Computed values

Within MACE-MPA-0 (machine-learned potential), BaSrHfZrO6 [P42/m, #84] is found to have a volume of 14.7 Å³/atom. In experiments on unstrained SiO2 (P63/mmc), the volume is 15.23 Å³/atom (diffraction). high tridymite (SiO2) (+0.8% biaxial strain parallel to (10-10)) was studied in non-SCC DFTB (tight binding), where its volume equals 16.3 Å³/atom. When MnCO3 (R-3c) is measured, the volume is 10.28 Å³/atom (diffraction). calcite-type MnCO3 was studied in r²SCAN (remark: not the ground state), where its volume equals 10.4 Å³/atom. ordered Sn0.375Ge0.625 [P3m1, #156] was studied in GFN1-xTB (tight binding), where its volume equals 27.3 Å³/atom. In experiments on unstrained NaNbO3 (R3c), the volume is 11.93 Å³/atom (84 K, diffraction). rhombohedral NaNbO3 [R3c, #161] (+2.4% biaxial strain parallel to (0001)) was studied in PET-OMat-S (machine-learned potential), where its volume equals 13.0 Å³/atom. Within PET-OMat-S (machine-learned potential), Ta3Mo3C4 [P3m1, #156] (+1.6% biaxial strain parallel to (0001)) is found to have a volume of 12.6 Å³/atom. Within PBE+D3(BJ), TaWS2Se2 [P3m1, #156] is found to have a volume of 19.3 Å³/atom. Within PET-OMat-S (machine-learned potential), MnFeNi6 [P4/mmm, #123] (+0.8% biaxial strain parallel to (001)) is found to have a volume of 11.2 Å³/atom. Within RPBE, Ti3Pb [P63/mmc, #194] (+3.6% biaxial strain parallel to (0001)) is found to have a volume of 20.2 Å³/atom. Within PET-MAD-S 1.6 (machine-learned potential), AgInSTe [I212121, #24] (uniaxial [010] strain of -1.5%) is found to have a volume of 28.8 Å³/atom. ordered In0.625Ga0.375N [P-4, #81] (-0.5% biaxial strain parallel to (001)) was studied in PET-OMAD-S (machine-learned potential), where its volume equals 13.8 Å³/atom. Within GGA-PBEsol, ordered Ta0.5Nb0.5C [Pm, #6] is found to have a volume of 11.8 Å³/atom.